{"compound": "Ni2GeSi", "space_group": "Pmc21", "system": "-0.5% uniaxial strain along [010]", "method": "PBEsol", "cell length a [Å]": 3.399, "unit-cell parameter b [Å]": 5.612, "lattice constant c [Å]": 5.222, "crystallographic density Dx [g/cm3]": 7.271, "mean NN distance [Å]": 2.292, "shortest Si–X distance (X in the first shell) [Å]": 2.267}
{"compound": "SnZnO2", "space_group": "Pm", "system": "at 4 GPa", "method": "r²SCAN+D3(BJ)", "cell length a [Å]": 4.667, "unit-cell parameter b [Å]": 3.261, "lattice constant c [Å]": 10.89, "crystallographic density Dx [g/cm3]": 6.508, "mean NN distance [Å]": 2.045, "shortest Zn–X distance (X in the first shell) [Å]": 1.978}
{"compound": "monoclinic O8 Si3 Ti1", "space_group": "C2/m", "method": "PBE", "cell length a [Å]": 8.632, "unit-cell parameter b [Å]": 5.560, "lattice constant c [Å]": 4.341, "crystallographic density Dx [g/cm3]": 4.147, "mean NN distance [Å]": 1.799, "β angle of the conventional unit cell [deg]": 90.84}
{"compound": "monoclinic Cd1 Ce2 Pb1 Pt2", "space_group": "Cm", "method": "PBE", "cell length a [Å]": 12.31, "unit-cell parameter b [Å]": 4.533, "lattice constant c [Å]": 5.383, "crystallographic density Dx [g/cm3]": 11.07, "mean NN distance [Å]": 2.842, "β angle of the conventional unit cell [deg]": 98.67}
{"compound": "monoclinic Pd3 Pt5 Si8", "space_group": "Pm", "system": "+2% strain applied along the [001] axis", "method": "PBEsol", "cell length a [Å]": 5.531, "unit-cell parameter b [Å]": 3.531, "lattice constant c [Å]": 12.17, "crystallographic density Dx [g/cm3]": 10.61, "mean NN distance [Å]": 2.426, "shortest Pt–X distance (X in the first shell) [Å]": 2.417}
{"compound": "tetragonal Hf1 O8 Ti2 Zr1", "space_group": "P-4m2", "system": "(110) plane strained biaxially by -1.6%", "method": "PBEsol", "cell length a [Å]": 3.889, "lattice constant c [Å]": 9.926, "crystallographic density Dx [g/cm3]": 5.462, "mean NN distance [Å]": 1.970, "shortest Ti–X distance (X in the first shell) [Å]": 1.953, "longest Ti bond length in the first coordination shell [Å]": 1.975}
{"compound": "rhombohedral Li1 Na1 O6 Ta2", "space_group": "R3", "system": "-1.5% strain applied along the [0001] axis", "method": "PBE", "cell length a [Å]": 5.419, "lattice constant c [Å]": 13.69, "crystallographic density Dx [g/cm3]": 6.982, "mean NN distance [Å]": 2.005, "shortest Na–X distance (X in the first shell) [Å]": 2.317, "longest Na bond length in the first coordination shell [Å]": 2.592}
{"compound": "monoclinic C2 Li3 Na1 O6", "space_group": "C2/m", "method": "PBE", "cell length a [Å]": 9.677, "unit-cell parameter b [Å]": 4.892, "lattice constant c [Å]": 5.850, "crystallographic density Dx [g/cm3]": 1.965, "mean NN distance [Å]": 1.557, "β angle of the conventional unit cell [deg]": 91.25}
{"compound": "tetragonal NbH (niobium monohydride)", "space_group": "I4/mmm", "system": "(001) plane strained biaxially by +1.5%", "method": "r²SCAN", "cell length a [Å]": 3.256, "lattice constant c [Å]": 3.867, "crystallographic density Dx [g/cm3]": 7.609, "mean NN distance [Å]": 1.933, "shortest H–X distance (X in the first shell) [Å]": 1.933, "longest H bond length in the first coordination shell [Å]": 1.933, "measured": "unstrained NbH (phase not stated): density 7.6 g/cm³"}
{"compound": "trigonal B1 Ga1 N1 Sb1", "space_group": "P3m1", "method": "PBEsol", "cell length a [Å]": 3.446, "lattice constant c [Å]": 5.833, "crystallographic density Dx [g/cm3]": 5.986, "mean NN distance [Å]": 1.856}
{"compound": "monoclinic Pt1 Si4 Ti3", "space_group": "Pm", "method": "PBEsol", "cell length a [Å]": 4.927, "unit-cell parameter b [Å]": 3.717, "lattice constant c [Å]": 6.346, "crystallographic density Dx [g/cm3]": 6.446, "mean NN distance [Å]": 2.465, "β angle of the conventional unit cell [deg]": 91.49}
{"compound": "orthorhombic Ag1 Bi1 O2", "space_group": "Pmc21", "system": "(001) plane strained biaxially by -2%", "method": "PBE", "cell length a [Å]": 4.524, "unit-cell parameter b [Å]": 5.845, "lattice constant c [Å]": 5.035, "crystallographic density Dx [g/cm3]": 8.701, "mean NN distance [Å]": 2.268, "shortest Ag–X distance (X in the first shell) [Å]": 2.433}
{"compound": "monoclinic Co6 Pd1", "space_group": "C2/m", "system": "(100) plane strained biaxially by -3%", "method": "PBEsol", "cell length a [Å]": 8.146, "unit-cell parameter b [Å]": 3.430, "lattice constant c [Å]": 5.424, "crystallographic density Dx [g/cm3]": 10.15, "mean NN distance [Å]": 2.379, "shortest Pd–X distance (X in the first shell) [Å]": 2.488}
{"compound": "Zr3TiO8", "space_group": "Pmm2", "method": "LDA", "cell length a [Å]": 3.510, "unit-cell parameter b [Å]": 7.019, "lattice constant c [Å]": 5.108, "crystallographic density Dx [g/cm3]": 5.931, "mean NN distance [Å]": 1.995}
{"compound": "cubic B1 Cu6 V6", "space_group": "Fd-3m", "method": "PBE", "cell length a [Å]": 10.91}
{"compound": "monoclinic O5 Ta1 V1", "space_group": "P21/m", "system": "(001) plane strained biaxially by +3.6%", "method": "PBE+D3(BJ)", "cell length a [Å]": 6.709, "unit-cell parameter b [Å]": 3.889, "lattice constant c [Å]": 6.788, "crystallographic density Dx [g/cm3]": 5.849, "mean NN distance [Å]": 1.807, "shortest O–X distance (X in the first shell) [Å]": 1.586}
{"compound": "monoclinic Ge1 O8 Si2 Zr1", "space_group": "C2", "system": "(100) plane strained biaxially by -1.5%", "method": "PBEsol", "cell length a [Å]": 7.409, "unit-cell parameter b [Å]": 7.285, "lattice constant c [Å]": 7.268, "crystallographic density Dx [g/cm3]": 2.947, "mean NN distance [Å]": 1.674, "shortest Zr–X distance (X in the first shell) [Å]": 1.940}
{"compound": "monoclinic Bi1 Ge2 Sb1 Se4 Te1", "space_group": "Cm", "system": "(100) plane strained biaxially by -1.2%", "method": "PBE", "cell length a [Å]": 13.32, "unit-cell parameter b [Å]": 5.783, "lattice constant c [Å]": 9.285, "crystallographic density Dx [g/cm3]": 5.855, "mean NN distance [Å]": 2.664, "shortest Ge–X distance (X in the first shell) [Å]": 2.553}
{"compound": "orthorhombic O5 Sb1 Ta1", "space_group": "Cmcm", "method": "PBE", "cell length a [Å]": 3.896, "unit-cell parameter b [Å]": 13.14, "lattice constant c [Å]": 7.710, "crystallographic density Dx [g/cm3]": 6.438, "mean NN distance [Å]": 1.938}
{"compound": "orthorhombic Ni3 Pd1", "space_group": "Cmmm", "method": "PBEsol", "cell length a [Å]": 5.069, "unit-cell parameter b [Å]": 7.099, "lattice constant c [Å]": 2.572, "crystallographic density Dx [g/cm3]": 10.14, "mean NN distance [Å]": 2.532}
{"compound": "spinel ZnFe2O4", "space_group": "Fd-3m", "method": "PBE+U", "cell length a [Å]": 8.539, "measured": "a = 8.42 Å (H1_1 (spinel type), diffraction)"}
{"compound": "hexagonal As7 Cr3 Ir9 Tm2", "space_group": "P-6", "method": "PBE", "cell length a [Å]": 10.01, "lattice constant c [Å]": 3.914}
{"compound": "Ga4 In2 S3 Se3", "system": "isolated sheet, uniaxial strain εxx = +1.5%, x ∥ shortest lattice vector", "method": "PBEsol", "cell length a [Å]": 3.794, "unit-cell parameter b [Å]": 19.38, "mean NN distance [Å]": 2.406, "distance between the outermost atomic planes [Å]": 4.940, "longest Ga bond length in the first coordination shell [Å]": 2.602, "lateral strain ε_lat (in-plane) [%]": -0.381}
{"compound": "orthorhombic Nb1 P2 Ta1", "space_group": "Pmm2", "system": "-1% strain applied along the [100] axis", "method": "PBEsol", "cell length a [Å]": 3.252, "unit-cell parameter b [Å]": 3.328, "lattice constant c [Å]": 5.705, "crystallographic density Dx [g/cm3]": 9.030, "mean NN distance [Å]": 2.517, "shortest P–X distance (X in the first shell) [Å]": 2.515}
{"compound": "TiVS4", "space_group": "P-3m1", "method": "PBE+D3(BJ)", "cell length a [Å]": 3.259, "lattice constant c [Å]": 11.05, "crystallographic density Dx [g/cm3]": 3.707, "mean NN distance [Å]": 2.374, "shortest Ti–X distance (X in the first shell) [Å]": 2.388, "longest Ti bond length in the first coordination shell [Å]": 2.388}
{"compound": "orthorhombic Co1 Fe1", "space_group": "Cmmm", "method": "PBEsol", "cell length a [Å]": 2.777, "unit-cell parameter b [Å]": 3.980, "lattice constant c [Å]": 3.938, "crystallographic density Dx [g/cm3]": 8.755, "mean NN distance [Å]": 2.410, "shortest Fe–X distance (X in the first shell) [Å]": 2.410, "measured": "Co1 Fe1 (wairauite, Pm-3m): density 8.2 g/cm³"}
{"compound": "monoclinic Fe5 Ni4 Pt3", "space_group": "Pm", "system": "(001) plane strained biaxially by -1.2%", "method": "PBEsol", "cell length a [Å]": 5.086, "unit-cell parameter b [Å]": 3.586, "lattice constant c [Å]": 8.214, "crystallographic density Dx [g/cm3]": 12.77, "mean NN distance [Å]": 2.519, "shortest Fe–X distance (X in the first shell) [Å]": 2.495}
{"compound": "cubic Ag1 Al1 Cu2", "space_group": "F-43m", "system": "P = 1.5 GPa", "method": "PBE", "cell length a [Å]": 6.059, "crystallographic density Dx [g/cm3]": 7.823, "mean NN distance [Å]": 2.624, "shortest Al–X distance (X in the first shell) [Å]": 2.624, "longest Al bond length in the first coordination shell [Å]": 2.624, "volumetric strain [%]": -1.313}
{"compound": "BaTiO2S", "space_group": "Pmm2", "system": "-1.6% biaxial strain in the (010) plane", "method": "PBEsol", "cell length a [Å]": 3.649, "unit-cell parameter b [Å]": 4.793, "lattice constant c [Å]": 4.809, "crystallographic density Dx [g/cm3]": 4.921, "mean NN distance [Å]": 2.154, "shortest Ba–X distance (X in the first shell) [Å]": 2.969}
{"compound": "cubic perovskite calcium zirconium oxide", "system": "P = 3 GPa", "method": "PBEsol", "cell length a [Å]": 4.072, "crystallographic density Dx [g/cm3]": 4.411, "mean NN distance [Å]": 2.204, "shortest Ca–X distance (X in the first shell) [Å]": 2.879, "longest Ca bond length in the first coordination shell [Å]": 2.879, "volumetric strain [%]": -1.719, "measured": "CaZrO3 (Pm-3m) at ambient pressure: a = 4.02 Å (diffraction); CaZrO3 (perovskite type, Pnma) at ambient pressure: density 4.621 g/cm³ (X-ray cell volume)"}
{"compound": "trigonal Ag2 Au3 Pd4 Sn3", "space_group": "P-3m1", "system": "(11-20) plane strained biaxially by -2.4%", "method": "r²SCAN", "cell length a [Å]": 4.582, "lattice constant c [Å]": 11.15, "crystallographic density Dx [g/cm3]": 12.68, "mean NN distance [Å]": 2.718, "shortest Ag–X distance (X in the first shell) [Å]": 2.752, "longest Ag bond length in the first coordination shell [Å]": 3.354}
{"compound": "tetragonal Nb1 O3 Sr1", "space_group": "P4/mbm", "method": "LDA", "cell length a [Å]": 5.605, "lattice constant c [Å]": 4.010, "crystallographic density Dx [g/cm3]": 6.023, "mean NN distance [Å]": 2.128, "shortest Nb–X distance (X in the first shell) [Å]": 2.002, "longest Nb bond length in the first coordination shell [Å]": 2.005}